Experimentally, MgZnO2 (alloy, P63mc) has a band gap of 4.5 eV (film). According to revTPSS, MgZnO2 (P-4m2) has a theoretical energy gap of 1.8 eV.
At the LDA level, a sheet of GeBiSbTe4 (+1% uniaxial strain in its plane, at right angles to a shortest lattice vector) (remark: doubtful) shows an ionization energy of 5.5 eV.
Experimentally, NbC (Fm-3m) has a volume of 11.16 Å³/atom (diffraction). According to PBEsol, rock-salt NbC (Fm-3m) has a V/N of 11 A^3/atom.
According to PBEsol, lead iron tantalum oxide (Pb4FeTaO8) (Cmmm) has a V/N of 14 A^3/atom.